DFT results

We ran HSE06 on TlO4Cl (No. 216) (+1.5% (001) biaxial strain) and found that its calculated smallest direct gap is 6.262 eV.
We ran PBE on Mn3Ni4Ge4 (No. 71) and found that its lattice constant a is 3.720 Å, its lattice constant b is 6.673 Å and its lattice constant c is 12.14 Å.
When ordered Sn0.5Ge0.5 (No. 69) (shear strain of +2.25% between the [010] and [100] directions) is calculated with MS2, the density of states within about 0.2 eV of the Fermi level is 0.366 states/eV per atom, the energy relative to the unstrained cell is 1.169 meV/atom and the shear stress is 0.737 GPa.
We ran PBE on a 2D sheet of nickel oxide (NiO) and found that its formation energy is -0.44 eV/atom.
When HfTi3O8 (Cmmm) (+4.5% biaxial strain in the (010) plane) is calculated with GFN1-xTB (tight binding), the calculated band gap is 1.42 eV.
When ordered Ge0.5Si0.5O2 (No. 9) is calculated with rigid-ion Morse (force field), the volume is 15.1 Å³/atom.
We ran PBEsol on HgZnS2 (R3m) and found that its elastic constant C33 is 121.2 GPa, its elastic constant C44 is 20.56 GPa, its Poisson's ratio (Hill average) is 0.349, its longitudinal speed of sound in a polycrystal is 3.954 km/s, its transverse speed of sound in a polycrystal is 1.905 km/s and its elastic Debye temperature is 226.8 K.
When rutile tin dioxide (No. 136) (-1% (110) biaxial strain) is calculated with SevenNet-0 (machine-learned potential), the lowest optical phonon at the zone centre (negative if imaginary) is 98.80 cm⁻¹.
When In2Ga3AlAs6 (No. 156) is calculated with PBEsol, the volume is 24.6 Å³/atom.
When ordered Hf0.5Ti0.5O2 (No. 119) (+1.6% (001) biaxial strain) is calculated with LDA, the calculated band gap is 2.10 eV. Experiment gives Hf0.5Ti0.5O2 (orthorhombic, Pbcn) an optical gap of 3.42 eV (film, annealed, indirect allowed transition, XPS Hf:Ti 0.38:0.62, optical absorption).
We ran PBEsol on MgGa3 (No. 221) (constrained to the LuGa3 lattice) and found that its density of states within about 0.2 eV of the Fermi level is 0.350 states/eV per atom, its mean Fermi velocity is 12.34 10⁵ m/s, its shear modulus (Hill average) is 15.70 GPa, its Young's modulus (Hill average) is 43.35 GPa, its elastic constant C11 is 78.97 GPa and its elastic constant C12 is 51.19 GPa.
We ran PBEsol on potassium fluoride (KF) (No. 225) (under uniaxial strain of +1.5% in the [111] direction, other dimensions fixed) and found that its lowest optical phonon at the zone centre (negative if imaginary) is 175.4 cm⁻¹, its mean electronic relative permittivity is 2.009, its long-wavelength refractive index (mean over directions) is 1.417 and its birefringence (extraordinary less ordinary index) is 0.000. Experimentally, unstrained KF (Fm-3m) has an electronic permittivity of 1.85. Experimentally, unstrained KF (carobbiite, Fm-3m) has a refractive index of 1.362 (at 589 nm).
We ran PBEsol on Cs2PbClF6 (No. 225) and found that its density of states within about 0.2 eV of the Fermi level is 0.883 states/eV per atom.
We ran r2SCAN on Rb2WCl6 (No. 225) (at 1 gigapascals) and found that its volume is 26.0 Å³/atom. Experimentally, Rb2WCl6 (Fm-3m) at ambient pressure has a volume of 27.42 Å³/atom (293 K, diffraction).
When 2H-gallium phosphide (-1% (0001) biaxial strain) is calculated with RPBE, the hole mass (harmonic mean over directions) is 0.254 m_e. Experimentally, unstrained GaP (sphalerite, F-43m) has a hole mass of 0.67 m_e.
We ran SevenNet-l3i5 (machine-learned potential) on InGaAl2P4 (No. 156) and found that its elastic constant C44 is 29.52 GPa.
When Sr2MgReO6 (Fm-3m) is calculated with MACE-MPA-0 (machine-learned potential), the volume is 12.8 Å³/atom. Measurements on Sr2MgReO6 (I4/mmm) find a volume of 12.30 Å³/atom (diffraction).
We ran WC on TiZrSi2O8 (No. 119) and found that its calculated band gap is 2.40 eV.
We ran PBE on CoPd (No. 166) and found that its volume is 13.4 Å³/atom.
When In5Ga3Se5S3 (No. 6) (+1% (001) biaxial strain) is calculated with PBE+D3, the volume is 27.6 Å³/atom.
When ordered K1.5Li1.5Bi (No. 187) is calculated with PBEsol, the volume is 33.3 Å³/atom.
We ran GFN1-xTB (tight binding) on InGa4AlN6 (No. 8) (-2% (010) biaxial strain) and found that its energy relative to the unstrained cell is 6.304 meV/atom and its mean in-plane stress, positive in tension is -3.787 GPa.
We ran LDA on CdSn3Se4 (No. 99) (remark: doubtful) and found that its density of states within about 0.2 eV of the Fermi level is 0.257 states/eV per atom.
When Al2Se3 (P-3m1) (+2.4% uniaxial strain along [1-100], other dimensions held) is calculated with r2SCAN+D4, the calculated band gap is 0.51 eV. As measured, unstrained Al2Se3 (wurtzite, P63mc) has a band gap of 3.1 eV (298 K).